Task: estimate the LDA result for zinc-blende ZnS (110) (7.6 Å film).
Answer: CBM depth below vacuum 3.68 eV
As measured, it has an electron affinity of 3.8 eV ((110) face, photoemission ionisation energy minus band gap).

Q: What does PET-MAD-S 1.6 (machine-learned potential) give for the (001) surface of SnS2 in Fd-3m (10.5 Å film)?
A: The E_surf is 0.42 J m-2.

Task: estimate the PBEsol result for CsKAgSbCl6 in No. 216 (remark: doubtful: it includes the strain energy of another functional's geometry).
Answer: energy of mixing ΔE_mix (reference states: Cs2AgSbCl6 and K2AgSbCl6, both in space group Fm-3m) 0.393 meV atom⁻¹

Q: What does r2SCAN give for t-hafnia (100) (7.1 Å film)?
A: The ionisation energy is 6.12 eV.

Task: estimate the LDA result for a two-dimensional (2D) nanosheet of ordered GaSe0.75S0.25 in No. 8 (4 layers).
Answer: electron band mass 0.14 m_0

Q: What does MACE-MPA-0 (machine-learned potential) give for the (11-20) surface of CSi3 in R3m (8.3 Å film)?
A: The E_surf is 0.94 J m-2.

Q: What does PBEsol give for the (101) surface of CoNiSi4 in P4/mmm (6.2 Å film)?
A: The E_surf is 1.50 J m-2.

Q: What does PBEsol give for rutile titania (110) in No. 136 (13.0 Å film)?
A: The E_surf is 0.53 J m-2.
Measurements on TiO2 (rutile, P42/mnm) find a mean surface energy of 2.2 J/m² (anhydrous surface).

Task: estimate the PET-OMAD-S+D3(BJ) (machine-learned potential) result for ordered Hf0.5Zr0.5Br4 in No. 3.
Answer: V/N 29.4 Å3/atom

Task: estimate the PBE result for MnP-type palladium monosilicide (100) in No. 62 (11.1 Å film) (remark: doubtful: it includes the strain energy of another functional's geometry).
Answer: E_surf 1.49 J m-2

Q: What does PBEsol give for Sb_Si (9-fold site) in Ta5Si3 (pentatantalum trisilicide) in No. 69 (1 in 12)?
A: The unit-cell parameter a is 9.247 Å, the lattice constant b is 9.281 Å, the cell length c is 11.88 Å, the average of the 9 shortest interatomic distances from the doping site is 2.698 Å and the atomic volume change ΔΩ/Ω0 is 1.934 %.

Task: estimate the PBE result for D0a MoNi3 (100) (8.3 Å film) (remark: doubtful: it includes the strain energy of another functional's geometry).
Answer: E_surf 2.23 J m-2

Q: What does PBE+D3(BJ) give for a two-dimensional (2D) nanosheet of ZnSiS3 in No. 160 (2 layers)?
A: The density of states N(E) averaged over approximately EF ± 0.2 eV is 0.242 states/eV per atom.

Q: What does PBE0@PBE give for ordered Ge0.4Si0.6 (001) in No. 12 (16.0 Å film, hydrogen-capped)?
A: The CBM depth below vacuum is 3.18 eV.

Q: What does PBEsol give for a (0001) slab of SiO2 (silicon dioxide) (about 13 Å thick)?
A: The CBM depth below vacuum is 4.61 eV.

Task: estimate the PBE result for the (110) surface of TiVSi4 in F222 (4.1 Å film).
Answer: electron work function 3.97 eV